Within DFT-PBEsol, Pt3Au2Cu (P-3m1) (-0.5% uniaxial strain along [1-100]) is found to have a volume per atom of 15.1 Å^3/atom. YGeS (P4/nmm) was studied in HISS, where its volume per atom equals 20.7 Å^3/atom. Rb₂RuClBr₅ (I4mm) was studied in DFT-PBEsol, where its volume per atom equals 29.8 Å^3/atom. InAlTe₃ (R32) was studied in PET-OMAD-S (machine-learned potential), where its volume per atom equals 29.2 Å^3/atom. Within DFT-r2SCAN, CuAgCoBr₄ (I4̄) is found to have a volume per atom of 27.8 Å^3/atom. YIn₂AlN₄ (Cmmm) was studied in DFT (LDA), where its volume per atom equals 11.6 Å^3/atom. HfTaNi₆ (P6̄m2) was studied in AM05, where its volume per atom equals 12.1 Å^3/atom. Within SevenNet-0 (machine-learned potential), TiNi4Cu (F-43m) is found to have a volume per atom of 11.9 Å^3/atom. Within r2SCAN+D3(BJ), alpha-oxygen (external pressure of 1.5 GPa) is found to have a volume per atom of 14.7 Å^3/atom. CuAuZnGeTe4 (I-4) was studied in r2SCAN+D3(BJ)-ATM+SOC, where its volume per atom equals 28.1 Å^3/atom. Within DFT (LDA), AgAuAs₂O₄ (Pm) is found to have a volume per atom of 13.4 Å^3/atom. titania-II (Pbcn) was studied in DFT-r2SCAN, where its volume per atom equals 10.2 Å^3/atom. When TiO2 (P42/mnm) is measured, the volume is 10.41 Å³/atom (diffraction). ScTiP (P4/nmm) was studied in MS-PBEl, where its volume per atom equals 16.8 Å^3/atom. Within DFT (LDA), L21 Co₂MnTi is found to have a volume per atom of 11.4 Å^3/atom. Within DFT-PBEsol, Al₃B₃As₄Sb₂ (P3m1) (+0.75% (0001) biaxial strain) (remark: doubtful: the k-mesh, or the interpolation on it, may be too coarse) is found to have a volume per atom of 19.8 Å^3/atom. ScHfN₂ (P6₃/mmc) was studied in OFR2, where its volume per atom equals 11.4 Å^3/atom. Within DFT-r2SCAN, GdIr₂Ga₂ (I4/mmm) (+1% uniaxial deformation along [001]) is found to have a volume per atom of 17.9 Å^3/atom. Within DFT-r2SCAN, ordered Si₀.₅Ge₀.₅ (Pmma) is found to have a volume per atom of 21.3 Å^3/atom. CoGa₂ (P4/mmm) was studied in LAK, where its volume per atom equals 15.3 Å^3/atom. MgZrN₂ (I4₁/amd) was studied in DFT-r2SCAN, where its volume per atom equals 11.4 Å^3/atom. Ge₆SeS₅ (Cm) was studied in r2SCAN+rVV10, where its volume per atom equals 21.7 Å^3/atom. Within DFT (LDA), Na2PbSnCl6 (R3) is found to have a volume per atom of 26.2 Å^3/atom. BaPdSe₂O₆ (C2/c) was studied in AM05, where its volume per atom equals 17.1 Å^3/atom. Within DFT-HSE06, Ti₅Si (Cmmm) is found to have a volume per atom of 16.1 Å^3/atom. ordered In₀.₇₅Ga₀.₂₅Te (Cmcm) was studied in DFT-r2SCAN, where its volume per atom equals 32.9 Å^3/atom. Within DFT-PBEsol, HfZrZnGa (F222) is found to have a volume per atom of 17.7 Å^3/atom. Within SevenNet-0 (machine-learned potential), NiGaAl (F4̄3m) is found to have a volume per atom of 15.0 Å^3/atom. Within DFT (LDA), In3AlAs3Sb (Pmm2) is found to have a volume per atom of 27.5 Å^3/atom. Na2MgSnSe4 (I-4) (at 2 GPa) was studied in r2SCAN+D3(BJ)-ATM, where its volume per atom equals 26.0 Å^3/atom. Within DFT-PBEsol, ordered Zr₀.₅Ti₀.₅ (P6̄m2) ((1+1) SL) is found to have a volume per atom of 19.7 Å^3/atom. Within PET-MAD-S 1.6 (machine-learned potential), BeZnSe₂ (P3m1) (-3% uniaxial deformation along [0001]) is found to have a volume per atom of 19.6 Å^3/atom. LuFCl₂ (C2/c) (external pressure of 12 GPa) was studied in DFT-r2SCAN, where its volume per atom equals 17.0 Å^3/atom.